DFT results

Task: estimate the DFT-LDA result for Ge2InS5Sb (P3m1).
Answer: formation energy -0.43 eV/atom

Q: What does PBE0 give for pre-perovskite O3PbTi ((001)-plane biaxial strain: +2.25%)?
A: The calculated band gap is 4.23 eV.

Task: estimate the DFT (PBEsol) result for As2Ga2In2PSb (Pmm2) (uniaxial ε_[001] = +1.6%, ε⊥ = 0).
Answer: calculated band gap 0.00 eV

Q: What does LAK give for Ge4PbSi3 (Amm2)?
A: The calculated band gap is 0.00 eV.

Task: estimate the DFT (PBE) result for HfO8Si2Sn (Pmmm).
Answer: density 6.316 g/cm³, mean distance to the nearest neighbour 1.899 Å, lattice constant a 2.964 Å, lattice constant b 6.454 Å, lattice constant c 6.616 Å and mean distance from the Hf site to its 6 nearest neighbours 2.035 Å

Task: estimate the CHGNet 0.3.0 (machine-learned potential) result for calcite-type CMnO3.
Answer: volume 10.9 Å³/atom
When CMnO3 (R-3c) is measured, the volume is 10.29 Å³/atom (295 K, diffraction).

Q: What does PET-OMAD-S (machine-learned potential) give for CuTa (R-3m) (remark: without LO-TO splitting)?
A: The highest zone-center phonon is 207 cm-1.

Task: estimate the DFT (PBE) result for CsCl-type RuTi (uniaxial ε_[001] = +3%, ε⊥ = 0).
Answer: lowest optical phonon at the zone centre (negative if imaginary) 201.1 cm⁻¹

Q: What does Stillinger-Weber (force field) give for Hg2SSe (P6_3mc)?
A: The elastic constant C44 is 19.20 GPa, the Poisson's ratio (Hill average) is 0.340, the longitudinal speed of sound in a polycrystal is 3.313 km/s, the transverse speed of sound in a polycrystal is 1.632 km/s and the elastic Debye temperature is 182.8 K.

Q: What does PET-OMat-S (machine-learned potential) give for CuAl3 (R-3m)?
A: The volume is 15.1 Å³/atom.

Task: estimate the DFT-LDA result for AcN (P6_3mc) ((0001)-plane biaxial strain: +0.75%).
Answer: density of states within about 0.2 eV of the Fermi level 0.072 states/eV per atom

Task: estimate the DFT-LDA result for 1T-MnTe2.
Answer: density of states within about 0.2 eV of the Fermi level 0.772 states/eV per atom, mean Fermi velocity 3.211 10⁵ m/s, spin polarisation near the Fermi level -52.01 %, largest spin moment on one atom 2.246 μB and energy relative to the Pa-3 structure -8.22 meV/atom
Measurements on MnTe2 (cubic, Pa-3) find an ordered moment of 5 μB (for Mn, 4.2 K).

Task: estimate the r²SCAN+D3(BJ) result for cubic CdF2 (remark: doubtful; without LO-TO splitting).
Answer: highest zone-center phonon 327 cm-1
Experimentally, it has a highest zone-centre phonon of 315 cm⁻¹ (300 K, Raman scattering).

Task: estimate the DFT (PBE) result for TiV2Si2C5 (R3m).
Answer: volume 11.4 Å³/atom

Task: estimate the r2SCAN meta-GGA result for a 2D sheet of BN (uniaxial strain εxx = -2.4%, x ∥ shortest lattice vector).
Answer: electron affinity 0.80 eV

Q: What does DFT (PBEsol) give for CuNi (P-6m2) ((0001)-plane biaxial strain: -2%) (remark: doubtful)?
A: The volume is 10.6 Å³/atom.